Y5Ge2O12 in #12
functional: MS-B86bl
DOS near EF (about ±0.4 eV): 0.648 states/eV per atom

PtGe4 in P3121
functional: SevenNet-0 (machine-learned potential)
lowest optical-branch frequency at the BZ center (negative for an imaginary mode): 53.34 cm⁻¹

AgSb2Br12 in P-1, +2.4% biaxial strain in the (001) plane
functional: r2SCAN+D3(BJ)
lattice constant a: 6.921 angstrom
cell length b: 7.209 angstrom
cell parameter along the c axis: 11.09 angstrom
volumetric mass density: 4.615 g/cm^3
mean nearest-neighbour (NN) spacing: 2.565 angstrom
shortest bond length from Br to its first coordination sphere: 2.514 angstrom

InScTe2 in #164
functional: PET-MAD-S 1.6 (machine-learned potential)
elastic stiffness c44: 22.14 GPa
VRH Poisson's ratio: 0.221
vL (polycrystal): 3.199 km s⁻¹
transverse wave speed cT in a polycrystalline solid: 1.914 km s⁻¹
θD^el: 200.2 K

tetragonal Mo5Si3, external pressure of 2 GPa
functional: r²SCAN
DOS near EF (about ±0.4 eV): 0.603 states/eV per atom

VMg2O3 in #71, uniaxial strain ∥ [010]: -1%
functional: r²SCAN
remark: doubtful
directional harmonic mean hole mass ⟨1/mh*⟩⁻¹: 3.184 m_0

Ta4Mo3 in R3m
functional: r²SCAN
mean atomic volume: 16.9 Å^3/atom

CdAgCsS2 in #119
functional: SevenNet-0 (machine-learned potential)
elastic stiffness c44: 7.34 GPa
VRH Poisson's ratio: 0.299
vL (polycrystal): 2.586 km s⁻¹
transverse wave speed cT in a polycrystalline solid: 1.384 km s⁻¹
θD^el: 151.9 K

VS2 in #187
functional: rev-vdW-DF2
DOS near EF (about ±0.2 eV): 0.578 states/eV per atom
near-EF spin polarization: -31.14 %
largest on-site spin moment: 0.689 μ_B

PdAg6 in #148
functional: r2SCAN+rVV10
formation enthalpy: -0.04 eV/atom

MgZnO2 in Pna21
functional: MACE-MPA-0+D3(BJ) (machine-learned potential)
mean atomic volume: 12.0 Å^3/atom

ZrTiVN3 in P3m1
functional: SCAN+rVV10
remark: doubtful: it includes the strain energy of another functional's geometry
formation enthalpy: -1.71 eV/atom

LaSiO in #166
functional: GGA-PBEsol
calculated band gap Eg: 0.48 eV

anti-ThCr2Si2-type BiDy2O2, external pressure of 2.5 GPa
functional: EV93
calculated band gap Eg: 0.00 eV
lab value: BiDy2O2 (ThCr2Si2 type, I4/mmm) at ambient pressure: band gap 0 eV (a metal, no gap)

CdSbSe2I in C2/m
functional: HSE06
lattice constant a: 13.77 angstrom
cell length b: 4.117 angstrom
cell parameter along the c axis: 10.48 angstrom
volumetric mass density: 5.803 g/cm^3
mean nearest-neighbour (NN) spacing: 2.732 angstrom
β (conventional cell): 91.44 deg

Ni2VSi3 in #160
functional: PET-OMat-S (machine-learned potential)
VRH shear modulus G: 63.12 GPa
Young's modulus E in the Hill approximation: 165.9 GPa
elastic stiffness c11: 234.1 GPa
elastic stiffness c12: 98.79 GPa
elastic stiffness c13: 106.2 GPa
elastic stiffness c33: 248.4 GPa

Au2Te2Se in #12
functional: revTPSS
remark: doubtful: it includes the strain energy of another functional's geometry
formation enthalpy: 0.07 eV/atom

InZnBa in #187
functional: r²SCAN
mean atomic volume: 31.2 Å^3/atom

AlCuRu in #74
functional: MACE-MPA-0 (machine-learned potential)
mean atomic volume: 13.0 Å^3/atom

Al2Rh4FeMg in #123
functional: MACE-MPA-0 (machine-learned potential)
lowest optical-branch frequency at the BZ center (negative for an imaginary mode): 127.1 cm⁻¹

GaAgTi in #194
functional: MS-B86bl
formation enthalpy: -0.25 eV/atom

Mn6NiBi2 in P-62m, -3% biaxial strain in the (10-10) plane, other dimensions held
functional: HSE06
net magnetic moment μ: 0.05 Bohr magnetons per atom

AlCo7Nb3Ti in #160
functional: PET-OMat-S (machine-learned potential)
formation enthalpy: -0.27 eV/atom

MgSr2Se3 in #164, at the lattice parameters of Sr2MgS3
functional: GGA-PBEsol
directional harmonic mean hole mass ⟨1/mh*⟩⁻¹: 0.344 m_0
VRH shear modulus G: 38.08 GPa
Young's modulus E in the Hill approximation: 99.14 GPa
elastic stiffness c11: 126.9 GPa
elastic stiffness c12: 53.65 GPa

AuK2Rb2Br2Cl in #10
functional: GGA-PBEsol
formation enthalpy: -1.43 eV/atom

AgLaKFrCl6 in #216
functional: GGA-PBEsol
formation enthalpy: -1.83 eV/atom

Ru2SrSiP in #107
functional: PET-OMat-S (machine-learned potential)
bulk modulus B: 79 GPa

ZnZr3C2 in P63/mmc
functional: r²SCAN
formation enthalpy: -0.80 eV/atom

Al5Cu3NiIr in #99
functional: GGA-PBEsol
remark: doubtful
vL (polycrystal): 5.524 km s⁻¹
transverse wave speed cT in a polycrystalline solid: 2.654 km s⁻¹
θD^el: 380.4 K

CrNbZrC in #187
functional: BEEF-vdW
DOS near EF (about ±0.2 eV): 1.062 states/eV per atom
near-EF spin polarization: -0.61 %
largest on-site spin moment: 0.908 μ_B

L10 FePt in P4/mmm
functional: OFR2
net magnetic moment μ: 1.64 Bohr magnetons per atom
lab value: net moment 1.7 μB/atom

Al4BaO7 in #15, uniaxial strain ∥ [001]: +1.2%
functional: HSE06
largest Al–ligand distance in the first coordination shell: 1.815 angstrom
mean ε_trans: -0.285 %